1. SnO<sub>2</sub> in P4<sub>2</sub>/nmc: PW91 calculated VBM–CBM gap 0.96 eV [observed: SnO2 (phase not stated): band gap = 3.5 eV (approximate value, undoped n-type)]
2. TiSiC<sub>2</sub> in P6<sub>3</sub>mc: HSEsol calculated VBM–CBM gap 1.67 eV
3. YbNbO<sub>4</sub> in Cmmm: PBE0 (remark: 4f levels left out) calculated VBM–CBM gap 4.48 eV [observed: YbNbO4 (C2/c): optical gap = 4.9 eV (from a fit with excitons, not a Tauc plot, at room temperature, by diffuse reflectance, on a powder)]
4. ordered W<sub>0.25</sub>Mo<sub>0.75</sub>S<sub>0.75</sub>Se<sub>1.25</sub> in P3m1, +3% biaxial strain in the (0001) plane: GFN1-xTB (tight binding) calculated VBM–CBM gap 0.51 eV
5. AlSb: PBE0 calculated VBM–CBM gap 2.46 eV [observed: band gap = 1.62 eV (cubic, 298 K)]
6. InPb<sub>4</sub>Te<sub>5</sub> in I4/mmm, -2% uniaxial strain along [100]: DFT (r2SCAN) calculated VBM–CBM gap 0.00 eV
7. ordered Mg<sub>0.5</sub>Zn<sub>0.5</sub>O in P3m1: DFT (r2SCAN) calculated VBM–CBM gap 2.29 eV [observed: Mg0.5Zn0.5O (alloy): band gap = 4.5 eV (film)]
8. TaP in Fm-3m: HSE03 calculated VBM–CBM gap 0.00 eV [observed: TaP (I41md): band gap = 0 eV (metallic, no gap)]
9. GeSiCSn in Pmm2, at 3 GPa: revPBE calculated VBM–CBM gap 0.00 eV
10. Ta<sub>2</sub>O<sub>5</sub> in Pmmn, +1% biaxial strain in the (100) plane: PBEsol0 calculated VBM–CBM gap 4.43 eV [observed: unstrained Ta2O5 (phase not stated): band gap = 4.0 eV (approximate)]
11. cubic LaAlO3 in Pm-3m, +2.4% biaxial strain in the (111) plane: PBE+D3(BJ) calculated VBM–CBM gap 3.19 eV [observed: unstrained LaAlO3 (perovskite, R-3c): band gap = 5.6 eV]
12. palmierite-type Ba3Nb2O8 in R-3m, +1.5% uniaxial strain along [1-100]: PW91 calculated VBM–CBM gap 4.65 eV